Computed values

## TaTiGe2 (space group P4mm, #99)
PET-MAD-S 1.6 (machine-learned potential) results
remark: without LO-TO splitting
highest zone-center phonon frequency: 324 cm-1

## antifluorite lithium sulfide (space group Fm-3m, #225), +1.5% biaxial strain in the (110) plane
PET-MAD-S 1.6 (machine-learned potential) results
remark: without LO-TO splitting
highest zone-center phonon frequency: 369 cm-1
measured: unstrained Li2S (Fm-3m): highest zone-centre phonon 373 cm⁻¹ (powder, Raman spectroscopy)

## TaTiMo (space group P3m1)
EAM (force field) results
remark: without LO-TO splitting
highest zone-center phonon frequency: 264 cm-1

## AlRhRuNb (space group P4mm, #99)
DFT (PBEsol) results
remark: without LO-TO splitting
highest zone-center phonon frequency: 348 cm-1

## rock-salt cesium chloride
DFT (PBEsol) results
remark: without LO-TO splitting
highest zone-center phonon frequency: 98 cm-1
measured: CsCl (Pm-3m): highest zone-centre phonon 101 cm⁻¹ (film, far-infrared transmission)

## tetragonal diplatinum silicide, at 6 GPa
r2SCAN meta-GGA results
remark: without LO-TO splitting
highest zone-center phonon frequency: 353 cm-1

## VTaHfC2 (space group R3m, #160)
r2SCAN meta-GGA results
remark: without LO-TO splitting
highest zone-center phonon frequency: 664 cm-1

## NbZrCN (space group I41md, #109)
DFT (PBEsol) results
remark: without LO-TO splitting
highest zone-center phonon frequency: 634 cm-1

## GaIn2N3 (space group P-3m1, #164)
DFT (PBEsol) results
remark: without LO-TO splitting
highest zone-center phonon frequency: 560 cm-1

## carbon (space group Fd-3m, #227), at 10 GPa
DFT (PBEsol) results
remark: without LO-TO splitting
highest zone-center phonon frequency: 1337 cm-1
measured: C (diamond, Fd-3m) at ambient pressure: highest zone-centre phonon 1331 cm⁻¹ (Raman)

## AlCuTi2 (space group P4/mmm, #123)
DFT (PBEsol) results
remark: without LO-TO splitting
highest zone-center phonon frequency: 317 cm-1

## AlGa2ScN4 (space group Cmmm, #65)
DFT-LDA results
remark: without LO-TO splitting
highest zone-center phonon frequency: 701 cm-1

## CuIr (space group P-6m2, #187)
DFT (PBE) results
remark: without LO-TO splitting
highest zone-center phonon frequency: 245 cm-1

## half-Heusler ZrNiSn (space group F-43m)
DFT (PBEsol) results
remark: without LO-TO splitting
highest zone-center phonon frequency: 231 cm-1

## hcp silver (space group P63/mmc, #194), +1% biaxial strain in the (0001) plane
PET-MAD-S 1.6 (machine-learned potential) results
remark: without LO-TO splitting
highest zone-center phonon frequency: 161 cm-1

## epsilon-zirconium dihydride (space group I4/mmm, #139)
DFT (PBE) results
remark: without LO-TO splitting
highest zone-center phonon frequency: 1290 cm-1

## zinc-blende GaAs (space group F-43m), -1.5% uniaxial strain along [001]
DFT (PBEsol) results
remark: without LO-TO splitting
highest zone-center phonon frequency: 270 cm-1
measured: unstrained GaAs (F-43m): highest zone-centre phonon 267.5 cm⁻¹ (zone-centre TO phonon)

## B2AlN3 (space group Imm2, #44)
DFT (PBEsol) results
remark: without LO-TO splitting
highest zone-center phonon frequency: 944 cm-1

## ZnCa2N2 (space group I4/mmm, #139), at 4 GPa
DFT (PBEsol) results
remark: without LO-TO splitting
highest zone-center phonon frequency: 701 cm-1

## B2 cesium bromide
DFT (PBEsol) results
remark: without LO-TO splitting
highest zone-center phonon frequency: 69 cm-1
measured: highest zone-centre phonon 76.39 cm⁻¹ (measured phonon dispersion)

## Ta2HfC3 (space group I4/mmm, #139)
r2SCAN meta-GGA results
remark: without LO-TO splitting
highest zone-center phonon frequency: 646 cm-1

## InPdAu (space group F-43m, #216)
DFT (PBEsol) results
remark: without LO-TO splitting
highest zone-center phonon frequency: 162 cm-1

## AlPSe4 (space group I-4, #82)
vdW-DF-C09 results
remark: without LO-TO splitting
highest zone-center phonon frequency: 409 cm-1

## Sc3InB (space group Pm-3m), on the lattice of Sc3InN
DFT (PBEsol) results
remark: without LO-TO splitting
highest zone-center phonon frequency: 542 cm-1